Computed values

| Crystal | Space group | Case | Theory | Remark | Result | lab value |
|---|---|---|---|---|---|---|
| CaLa2Zn | P4/mmm | (100) plane strained biaxially by +0.8% | MS-PBEl | - | average volume per atom 34.2 Å3/atom | - |
| In3GaP2Sb2 | R3m | (0001) plane strained biaxially by +2.4% | r²SCAN | - | cell length a 4.430 angstrom; c-axis lattice parameter 42.02 angstrom; D_calc 5.019 g cm⁻³; average nearest-neighbor distance ⟨dNN⟩ 2.597 angstrom; shortest In–neighbor distance in the first coordination shell 2.568 angstrom; distance from indium to the furthest atom in its first coordination sphere 2.831 angstrom | - |
| Ge2Si | I4_1/amd | +2% (110) biaxial strain, out-of-plane dimension fixed | HSE | - | theoretical direct gap Eg,dir 1.086 eV | - |
| La3Al4Ge2 | P-62m | - | SCAN+rVV10 | - | average volume per atom 22.7 Å3/atom | - |
| HfFeIrIn | F-43m | (110) plane strained biaxially by +2.4% | r²SCAN | - | lowest ω_opt(Γ) (< 0 if imaginary) 145.5 1/cm | - |
| NiCo2Ga3 | P4/mmm | - | r²SCAN | - | lowest ω_opt(Γ) (< 0 if imaginary) 113.3 1/cm | - |
| HgTe | F-43m | - | PET-MAD-S 1.6+D3(BJ) (machine-learned potential) | - | average volume per atom 34.9 Å3/atom | volume = 33.85 Å³/atom (diffraction) |
| Cu8SF6 | R-3 | - | PET-MAD-S 1.6 (machine-learned potential) | without LO-TO splitting | highest optical phonon frequency at Γ 438 1/cm | - |